First-principles data

compound & symmetry & system & method & volume [Å³ per atom] & lab value \\
\hline
Y4AgZn & P4/mmm & - & SCAN & 27 & - \\
orthorhombic Pd$_{10}$Au$_{2}$In$_{3}$Bi & Pmmm & - & r2SCAN & 17 & - \\
trigonal Mg$_{2}$Ti$_{4}$CN & P$\bar{3}$m1 & -3% uniaxial deformation along [0001] & r2SCAN & 15 & - \\
Ti4Mo & I4/m & - & PBEsol & 16 & - \\
monoclinic RuFeP$_{2}$ & P2$_{1}$/m & - & PBEsol & 12 & - \\
triclinic SrCaPtCuAl$_{4}$ & P1 & - & PBEsol & 20 & - \\
orthorhombic Sn$_{5}$C$_{4}$O & Immm & -1.5% (001) biaxial strain & r2SCAN & 14 & - \\
orthorhombic In$_{2}$GaPAs$_{2}$ & Imm2 & - & MACE-MPA-0 (machine-learned potential) & 27 & - \\
monoclinic Ti$_{6}$CSe$_{2}$ & C2/m & -3.6% (001) biaxial strain & SevenNet-l3i5 (machine-learned potential) & 15 & - \\
orthorhombic FeRu$_{3}$Al$_{12}$ & Amm2 & -0.75% (001) biaxial strain & SevenNet-0 (machine-learned potential) & 16 & - \\
tetragonal Ba$_{2}$Ag$_{4}$InSi$_{3}$ & P$\bar{4}$m2 & - & r2SCAN & 23 & - \\
trigonal SiSe$_{2}$ & P$\bar{3}$m1 & - & r2SCAN+D4 & 22 & SiSe2 (Ibam): volume = 28.25 Å³/atom (diffraction) \\
monoclinic W$_{2}$Mo$_{2}$NbCrC$_{6}$ & Cm & - & PBEsol & 10 & - \\
tetragonal ordered TaPdAl$_{0.5}$In$_{0.5}$ & P$\bar{4}$m2 & - & r2SCAN+rVV10 & 19 & - \\
cubic CdGa$_{7}$ & Fm$\bar{3}$m & - & MACE-MPA-0 (machine-learned potential) & 20 & - \\
monoclinic Ta$_{2}$GaCl$_{6}$ & C2/m & -0.5% (001) biaxial strain & r2SCAN+rVV10 & 23 & - \\
hexagonal Ga$_{6}$IrTeSe & P$\bar{6}$ & - & MACE-MPA-0 (machine-learned potential) & 20 & - \\
stibnite Sb$_{2}$S$_{3}$ & Pnma & +0.75% (100) biaxial strain & r2SCAN+D3(BJ) & 25 & unstrained Sb2S3 (Pnma): volume = 24.38 Å³/atom (293 K, diffraction) \\
orthorhombic Cs$_{2}$PbF$_{2}$Br$_{2}$Cl$_{2}$ & Fmmm & - & r2SCAN & 32 & - \\
orthorhombic SrCoNiP$_{2}$ & F222 & I$\bar{4}$m2-ordered & PBEsol & 16 & - \\
cubic Cs$_{2}$AgSbCl$_{6}$ & - & - & PBEsol & 29 & volume = 30.32 Å³/atom (213 K, diffraction) \\
Li2BaSiO4 & I-42m & -2% biaxial strain in the (100) plane & PBEsol & 12 & unstrained Li2BaSiO4 (P63cm): volume = 12.55 Å³/atom (298 K, diffraction) \\
monoclinic Li$_{4}$CrFe$_{3}$O$_{8}$ & P2/m & -2.4% (001) biaxial strain & CHGNet 0.3.0 (machine-learned potential) & 9 & - \\
tetragonal YOs$_{2}$GeP & I4mm & - & MACE-MPA-0 (machine-learned potential) & 17 & - \\